Calculated properties

Q: What does PBEsol give for NiSc<sub>6</sub>Te<sub>2</sub> (P31m, trigonal)?
A: The lattice constant a is 7.687 Å and the lattice constant c is 3.681 Å.

Task: estimate the LDA result for Cu-site Au (site 3 of 3) in η2-CuAl (1/15 substitution).
Answer: lattice constant a 11.91 Å, lattice constant b 4.035 Å, lattice constant c 6.829 Å, mean distance from the doped site to its 11 nearest neighbours 2.627 Å and change in volume per atom 1.942 %

Task: estimate the PBEsol result for N-site C (site 1 of 2) in beta-Ge<sub>3</sub>N<sub>4</sub> (P6<sub>3</sub>/m, hexagonal) (1/24 substitution).
Answer: lattice constant a 8.097 Å, lattice constant c 3.079 Å, mean distance from the doped site to its 3 nearest neighbours 1.893 Å and change in volume per atom 0.804 %

Task: estimate the PBE result for N-site O (site 2 of 2) in β-Si<sub>3</sub>N<sub>4</sub> (P6<sub>3</sub>/m, hexagonal) (1/24 substitution).
Answer: lattice constant a 7.634 Å, lattice constant c 2.964 Å, mean distance from the doped site to its 3 nearest neighbours 1.817 Å and change in volume per atom 0.488 %

Q: What does PBE give for Sn-site In in ordered Sn<sub>0.25</sub>Si<sub>0.25</sub>Ge<sub>0.5</sub> (P3m1, trigonal) (1/9 substitution)?
A: The lattice constant a is 4.137 Å, the lattice constant c is 6.923 Å, the mean distance from the doped site to its 4 nearest neighbours is 2.612 Å and the change in volume per atom is -0.285 %.

Task: estimate the r2SCAN result for Mo-site In (site 2 of 2) in MoTiN<sub>2</sub> (P3m1, trigonal) (1/8 substitution).
Answer: lattice constant a 2.891 Å, lattice constant c 11.15 Å, mean distance from the doped site to its 6 nearest neighbours 2.338 Å and change in volume per atom 2.139 %

Task: estimate the r2SCAN result for Pd<sub>2</sub>CaSi<sub>2</sub> (I4/mmm, tetragonal).
Answer: lattice constant a 4.195 Å and lattice constant c 9.892 Å
Experiment gives Pd2CaSi2 (I4/mmm) a = 4.22, c = 9.77 Å.

Q: What does PBEsol give for Al<sub>2</sub>Ga<sub>3</sub>P<sub>4</sub>As (Cm, monoclinic)?
A: The lattice constant a is 12.89 Å, the lattice constant b is 3.887 Å, the lattice constant c is 9.514 Å, the density is 3.700 g/cm³, the mean distance to the nearest neighbour is 2.367 Å and the β of the conventional cell is 119.5 °.